Simulation summary

Task: estimate the isotropic Eliashberg theory in PBEsol result for A15 Mo3Al [Pm-3n].
Answer: isotropic Migdal–Eliashberg critical temperature 0.0 K
As measured, it has a superconducting temperature of 0.58 K.

Q: What does isotropic Eliashberg theory in r²SCAN give for cubic AcH2 [Fm-3m]?
A: The isotropic Migdal–Eliashberg critical temperature is 0.0 K.

Q: What does isotropic Eliashberg theory in PBEsol give for cubic Cr3Ge [Pm-3n]?
A: The isotropic Migdal–Eliashberg critical temperature is 0.6 K.
In the lab, it shows a superconducting temperature of 1.2 K (A15).